Calculated properties

At the r²SCAN level, tetragonal PtBe7Sn8As16 (No. 82) shows a magnetic moment of 0.00 μB/atom.

At the r²SCAN level, Fe2Al3 (Cm) (no spin) shows a volume of 12.1 Å³/atom.

According to r²SCAN+rVV10, monoclinic LiBa3Sn3 (No. 12) has a shear modulus of 18 GPa and a Young's modulus of 46 GPa.

At the r²SCAN level, tetragonal K2PuO4 (No. 139) shows a magnetic moment of 0.00 μB/atom.

At the r²SCAN+rVV10 level, Dy3Se4 (I-43d) shows a density of 8.36 g/cm³, an energy above competing phases of 94 meV/atom and a states at Fermi level of 0.64 per eV per atom.

At the r²SCAN+U+rVV10 level, rhombohedral Sc3MoO6 (No. 148) shows a bulk modulus of 189 GPa.

According to HSE06, epsilon-GaSe has a theoretical least direct gap of 1.85 eV and a theoretical band gap with spin-orbit coupling of 1.82 eV. Experimentally, it has a smallest direct gap of 2.13 eV (ε, single crystal, 4.2 K, magneto-optical absorption) and a band gap of 2.0 eV (300 K).

At the r²SCAN level, tetragonal FeGa2Al6 (No. 125) shows a density of 3.98 g/cm³, an energy above competing phases of 115 meV/atom, a cohesive energy of 3.53 eV/atom and a states at Fermi level of 0.37 per eV per atom.

According to the study of a defect (r²SCAN, against HSE06's band edges), a Li interstitial (Li_i) in orthorhombic TaNbO5 (No. 62) has a defect's formation energy in mid-gap, under the growth that favours it of -1.02 eV and an interstitial's formation energy in mid-gap, from its element of -3.46 eV.

According to r²SCAN, Sr2ScIrO6 (C2/m) has a density of 6.64 g/cm³, an energy above competing phases of -54 meV/atom, a cohesive energy of 5.81 eV/atom and a states at Fermi level of 0.29 per eV per atom.

According to HSE06, tetragonal Ba2InO3Cl (No. 129) has a theoretical least direct gap of 4.10 eV.

At the r²SCAN+U level, the (02-1) surface plane of triclinic Ba8Ca7HgMo8F56 (No. 1) (remark: perhaps lowered by a distortion) shows a surface energy of 0.50 J/m2.

According to r²SCAN, monoclinic La2ZrO5 (No. 15) (no spin) has a formation energy of -3.72 eV/atom.

At the r²SCAN level, a neutral Fe vacancy in Fe3Pd4Cu (P4/mmm) shows a change of the net moment by a vacancy of -3.2 μB.

According to r²SCAN+rVV10, the (100) surface plane of tetragonal Sn3Te (No. 123) has a surface energy of 0.55 J/m2.

At the HSE06 level, Ca2Ga2GeO7 (Cmm2) shows a theoretical least direct gap of 4.68 eV.

At the r²SCAN level, BaPd3Ga2 (P6/mmm) shows a bulk modulus of 102 GPa.

According to r²SCAN+rVV10, orthorhombic YMg3Ni (No. 63) has a shear modulus of 26 GPa and a Young's modulus of 67 GPa.

According to r²SCAN, the (001) surface plane of tetragonal La5GaSn2 (No. 140) has a surface energy of 0.80 J/m2.

At the r²SCAN level, monoclinic Sc2Ta3Ge4 (No. 14) shows a volume of 17.5 Å³/atom.

According to r²SCAN, pyrochlore Bi2Sn2O7 has a density of 8.50 g/cm³, an energy above competing phases of 22 meV/atom and a cohesive energy of 4.43 eV/atom.

At the r²SCAN level, the (001) surface of SrPbBr2F2 (P4mm) shows a surface energy of 0.11 J/m2.

According to r²SCAN, trigonal Ti6Ga2N (No. 164) has a magnetic moment of 0.00 μB/atom.

At the r²SCAN+rVV10 level, triclinic Ca16Mg7MoBi16 (No. 1) shows a formation energy of -0.82 eV/atom.